DFT results

| crystal | symmetry | method | volume [Å³ per atom] | measured |
|---|---|---|---|---|
| Ti₂CCl₂ | No. 166 | r²SCAN+rVV10 | 15.4 | - |
| MoTe₂ | No. 190 | vdW-DF-cx | 26.1 | MoTe2 (P63/mmc): volume 24.96 Å³/atom (diffraction) |
| La₃GaC | No. 62 | DFT (PBEsol) | 26.2 | - |
| SrTe₂O₇ | No. 19 | r2SCAN meta-GGA | 14.9 | - |
| Y2MgCd3As2Se4 | Pm | r²SCAN+rVV10 | 27.1 | - |
| gamma-CuI | - | r²SCAN+rVV10 | 26.7 | volume 27.74 Å³/atom (diffraction) |
| Hf3GeO8 | I-42m | r2SCAN meta-GGA | 10.8 | - |
| Sr₃B₂N₄ | No. 19 | r2SCAN meta-GGA | 16.3 | - |
| LuMnSi₂ | No. 12 | r2SCAN meta-GGA | 16.6 | - |
| berndtite (SnS₂) | No. 164 | vdW-DF-cx | 22.7 | - |
| Hf₄Ta₂PbB₈Bi | No. 44 | r2SCAN meta-GGA | 13.9 | - |
| Zr₄Ta₄N₁₁ | No. 12 | r2SCAN meta-GGA | 12.6 | - |
| Ru₂PtZn₆ | No. 139 | r2SCAN meta-GGA | 13.7 | - |
| Cs₄Ni₆BC₂₇Te₈ | No. 6 | r2SCAN meta-GGA | 18.9 | - |
| NaCaSbO₄ | No. 14 | r2SCAN meta-GGA | 13.0 | - |
| LiCuHgHfO₄ | No. 10 | HSE06 hybrid DFT | 13.3 | - |